Simulation summary

When Cd2Hg2Se3Te in P3m1 is calculated with Stillinger-Weber (force field), the bulk modulus is 49 GPa. When LiNbPtZn in F-43m is calculated with PBEsol+DMFT, the largest lasting moment of a d shell in the paramagnet is 0.000 μB and the largest instantaneous moment of a d shell is 1.781 μB. We ran PET-OMat-S (machine-learned potential) on HgCd5S2Te4 in P3m1 and found that its shear modulus (Hill average) is 13.58 GPa, its Young's modulus (Hill average) is 36.46 GPa, its elastic constant C11 is 57.03 GPa, its elastic constant C12 is 31.23 GPa, its elastic constant C13 is 25.84 GPa and its elastic constant C33 is 66.31 GPa. When Cu4Al3 in C2/m is calculated with PET-MAD-S 1.6 (machine-learned potential) (remark: doubtful: it relaxed to a cell whose proportions differ from the given one's by over 8%), the volume is 13 Å³/atom. We ran HSE06 on Mg3Cu4Al in I4/mmm and found that its computed band gap is 0.0 eV. We ran r²SCAN+D3(BJ)-ATM on C12H4I4O2S4 in P-1 (at 4.5 GPa) and found that its volume is 14 Å³/atom. Measurements on C12H4I4O2S4 (P-1) at ambient pressure find a volume of 17.76 Å³/atom (300 K, diffraction). We ran PBEsol on Mn3Si in Pm-3n (8 GPa) and found that its density of states within about 0.2 eV of the Fermi level is 1.385 states/eV per atom, its spin polarisation near the Fermi level is 31.25 % and its largest spin moment on one atom is 0.473 μB. In the lab, Mn3Si (DO3, Fm-3m) at ambient pressure shows an ordered moment of 0.19 μB (for Mn, A,C site). When TaW2 in Fd-3m is calculated with PET-MAD-S 1.6 (machine-learned potential), the longitudinal speed of sound in a polycrystal is 4.697 km/s, the transverse speed of sound in a polycrystal is 2.445 km/s and the elastic Debye temperature is 316.5 K. When Sb2GaP3 in Immm is calculated with r²SCAN, the computed band gap is 0.0 eV. We ran HSEsol on LiCdInSe3 in Cm (under biaxial strain of +2% in the (010) plane) and found that its computed smallest direct gap is 1.791 eV and its hole mass (harmonic mean over directions) is 0.447 m_e. We ran r²SCAN on La4Ni6Rh2SiGe7 in I-42m and found that its formation energy is -0.8 eV/atom. We ran r²SCAN on Zr6RuGa2 in P-62m and found that its elastic constant C33 is 165.2 GPa, its elastic constant C44 is 59.12 GPa, its Poisson's ratio (Hill average) is 0.301, its longitudinal speed of sound in a polycrystal is 5.079 km/s, its transverse speed of sound in a polycrystal is 2.709 km/s and its elastic Debye temperature is 330.4 K. We ran r²SCAN on Sn5S2Se2Te in R3m (under biaxial strain of +0.8% in the (10-10) plane) and found that its computed smallest direct gap is 0.228 eV. When W2Fe6SiGe3 in I4mm (under biaxial strain of +2.4% in the (001) plane) is calculated with PBEsol, the volume is 12 Å³/atom. When La2Ni3MnPb4 in P-4m2 is calculated with MS-B86bl (remark: not the ground state; doubtful: it includes the strain energy of another functional's geometry), the formation energy is -0.3 eV/atom. We ran mBJ on HgCdSeTe in R3m and found that its computed smallest direct gap is 0.290 eV. When C6HF2N3O6 in C2 is calculated with rVV10 (remark: without LO-TO splitting), the highest zone-center phonon frequency is 3145 cm-1. We ran PBEsol on RuCoNi2 in Imm2 (-0.75% uniaxial strain along [001]) and found that its lattice constant a is 2.524 Å, its lattice constant b is 8.180 Å, its lattice constant c is 4.348 Å, its density is 10.27 g/cm³, its mean distance to the nearest neighbour is 2.495 Å and its shortest distance from Co to its first shell of neighbours is 2.494 Å. When MgSn3S2Se2 in R-3m is calculated with SevenNet-l3i5 (machine-learned potential), the bulk modulus is 53 GPa. When TiCu3Al8 in C222 is calculated with TM, the density of states within about 0.4 eV of the Fermi level is 0.405 states/eV per atom. When InScN2 in P-3m1 (ordering with P-3m1 symmetry, 50% of pairs unlike) is calculated with r²SCAN, the volume is 14 Å³/atom. We ran evGW@r²SCAN on Xe in Im-3m and found that its computed smallest direct gap is 10.64 eV. As measured, Xe (fcc, Fm-3m) has a band gap of 9.3 eV. We ran PBEsol on PbF2 in P4/nmm and found that its volume is 15 Å³/atom. As measured, PbF2 (Fm-3m) has a volume of 17.46 Å³/atom (diffraction). When CoPtNi2Ge2 in P4mm is calculated with r²SCAN (remark: doubtful: a missing or small moment may come from starting with too little spin, or none), the density of states within about 0.2 eV of the Fermi level is 0.685 states/eV per atom. We ran SG4 on Ba5Hf4O13 in I4/mmm and found that its computed smallest direct gap is 3.716 eV. When InAl3As2P2 in P3m1 is calculated with r²SCAN, the computed band gap is 1.9 eV. We ran GFN1-xTB (tight binding) on In2PAs in P-3m1 (remark: doubtful: it relaxed to a cell whose proportions differ from the given one's by over 8%; without LO-TO splitting) and found that its highest zone-center phonon frequency is 269 cm-1. When GeSe in P6_3/mmc (under biaxial strain of -2.4% in the (10-10) plane) is calculated with HISS, the density of states within about 0.2 eV of the Fermi level is 0.027 states/eV per atom, the energy relative to the unstrained cell is 9.661 meV/atom and the mean in-plane stress, positive in tension is -2.965 GPa. When In4SnSe4 in Pa-3 is calculated with PBEsol, the formation energy is -0.4 eV/atom. When Sr2MnGa2O6 in R-3m (5 GPa) is calculated with PBEsol, the net magnetic moment is 0.3 μB/atom. When Nb10Mo in C2/m (at 4 GPa) is calculated with HSE06, the density of states within about 0.4 eV of the Fermi level is 0.995 states/eV per atom. We ran PET-OMAD-S (machine-learned potential) on Zr2In2C in R-3m and found that its lowest optical phonon at the zone centre (negative if imaginary) is 45.87 cm⁻¹.